Within PET-OMAD-S (machine-learned potential), TlPbTeBr (R3m) is found to have a ΔE_f of -0.59 eV per atom. Within r²SCAN, InGaAl₂N₄ (Amm2) (-1% biaxial strain in the (001) plane) is found to have a distance from In to its farthest first-shell neighbor of 2.109 Å and a strain perpendicular to the (001) plane of 1.119 %. Within PET-OMat-S (machine-learned potential), zinc-blende ZnTe (+1.5% uniaxial strain along [111]) is found to have a strain-induced change in total energy of 1.362 meV/atom and a uniaxial stress (tension positive) of 0.971 GPa. NiSn (P6₃/mmc) was studied in LDA, where its volume per atom equals 16.3 Å3/atom. As measured, NiSn (P63/mmc) has a volume of 18.18 Å³/atom (diffraction). Sc₂Se (P4/nmm) was studied in HSE03, where its lowest ω_opt(Γ) (< 0 if imaginary) equals 94.79 cm-1. VAgAl₂ (P4/mmm) was studied in HSE06 (remark: without LO-TO splitting), where its highest Γ-point phonon frequency equals 345 cm-1. Within PET-OMAD-S (machine-learned potential), Na₂CdGeTe₂Se₂ (C2) is found to have a ΔE_f of -0.53 eV per atom. GeSi₁₃ (R3m) was studied in PET-OMat-S (machine-learned potential), where its Hill shear modulus equals 58.89 GPa, its Hill-averaged Young's modulus equals 143.4 GPa, its elastic stiffness coefficient c11 equals 171.4 GPa, its elastic stiffness coefficient c12 equals 46.03 GPa, its elastic stiffness coefficient c13 equals 37.00 GPa and its elastic stiffness coefficient c33 equals 179.8 GPa. Within optPBE-vdW, NiRu₃Co₄ (C222) is found to have a calculated energy band gap of 0.00 eV. Lu₃YO (Pm-3m) (at 0.5 GPa) was studied in PBEsol, where its volume per atom equals 21.5 Å3/atom. Pt₃Pd₆TlCd₂ (C2/m) was studied in r²SCAN, where its volume per atom equals 16.2 Å3/atom. IrRh₇ (Fm-3m) was studied in rMS-RPBEl, where its volume per atom equals 13.7 Å3/atom. CuZn2InS4 (I-42m) (on the lattice of CuZn2GaS4) was studied in r²SCAN, where its average nearest-neighbor distance equals 2.281 Å and its avg. NN distance at the In site (4 neighbors) equals 2.433 Å. MgGaP (P4/nmm) was studied in PBEsol, where its lowest ω_opt(Γ) (< 0 if imaginary) equals 57.37 cm-1. Within r²SCAN+rVV10, Zr4S3SeTe4 (P3m1) is found to have a lowest ω_opt(Γ) (< 0 if imaginary) of 13.07 cm-1. Ti₄Ga₃Hg (I4/mmm) was studied in RPA@r²SCAN, where its ΔE_f equals -0.38 eV per atom. copper thiophosphate (Cu₃PS₄) (Pmn2₁) was studied in PET-OMAD-S (machine-learned potential), where its volume per atom equals 16.7 Å3/atom. In experiments on it, the volume is 17.52 Å³/atom (diffraction). Y2GaCu3O6 (C2/m) was studied in HSE06, where its ΔE_f equals -2.15 eV per atom. Rb2PtSe2 (Immm) (+3.6% biaxial strain in the (100) plane, other dimensions held) was studied in SOGGA, where its lowest ω_opt(Γ) (< 0 if imaginary) equals 44.52 cm-1. SrNiC (P4₂/mmc) was studied in HSE06, where its calculated energy band gap equals 0.00 eV. Ti₂Ag (I4/mmm) (-0.5% uniaxial strain along [001]) was studied in LAK, where its volume per atom equals 18.0 Å3/atom. Rb₃HCl₂ (P-3m1) was studied in PET-MAD-S 1.6+D3(BJ) (machine-learned potential), where its lowest ω_opt(Γ) (< 0 if imaginary) equals 52.25 cm-1. In₂GaAsSb₂ (P3m1) (-0.75% biaxial strain in the (0001) plane) was studied in HSEsol, where its calculated energy band gap equals 0.00 eV. Within HSE06, GdCuOSe (P4/nmm) (+1.5% uniaxial strain along [100]) is found to have a highest spin magnetic moment among all atomic sites of 6.931 μB, a strain-induced change in total energy of 1.738 meV/atom and a uniaxial stress (tension positive) of 2.188 GPa.